DFT results

formula & symmetry & system & experiment & functional & remark & average volume per atom [A^3/atom] \\
\hline
TaTi3Si4 & Pm & - & - & DFT (PBEsol) & - & 15 \\
Bi$_3$Se$_4$ & R$\bar{3}$m & +1.6% [1$\bar{1}$00] uniaxial strain & unstrained Bi3Se4 (R-3m): volume = 29.67 Å³/atom (diffraction) & GFN1-xTB (tight binding) & - & 26 \\
Co$_3$NiSi$_4$ & R3 & +1% isotropic strain within the (11$\bar{2}$0) plane & - & DFT-LDA & - & 11 \\
Ti$_2$CN & Cmmm & - & - & r2SCAN meta-GGA & - & 10 \\
orthorhombic tungsten hafnium iridium oxide (WHfIr₂O₈) & Pmmm, orthorhombic & - & - & DFT (PBE) & - & 12 \\
MgCu2-type ZrV$_2$ & - & +2.4% isotropic strain within the (001) plane & unstrained ZrV2 (Fd-3m): volume = 17.15 Å³/atom (diffraction) & r2SCAN meta-GGA & - & 17 \\
diplatinum silicide (Pt$_2$Si) & P6$_3$/mmc & 20 GPa & Pt2Si (I4/mmm) at ambient pressure: volume = 15.49 Å³/atom (diffraction) & r2SCAN meta-GGA & - & 14 \\
Li$_2$PbNAs & P4/mmm & - & - & optB88-vdW & - & 17 \\
lutetium tantalate (LuTaO$_4$) & P$\bar{4}$m2 & 15 GPa & LuTaO4 (P2/c) at ambient pressure: volume = 11.92 Å³/atom (diffraction) & PET-OMAD-S+D3(BJ) (machine-learned potential) & doubtful & 10 \\
lithium indium diselenide (LiInSe$_2$) & Pna2$_1$ & -3% isotropic strain within the (010) plane & - & CHGNet 0.3.0 (machine-learned potential) & - & 27 \\
TaSbO$_5$ & P1 & P1 ordering, 67% unlike pairs & - & MACE-MPA-0 (machine-learned potential) & - & 14 \\
Fe$_2$Co$_3$Ni$_3$ & P4mm & +3% isotropic strain within the (110) plane & - & DFT (PBEsol) & - & 11 \\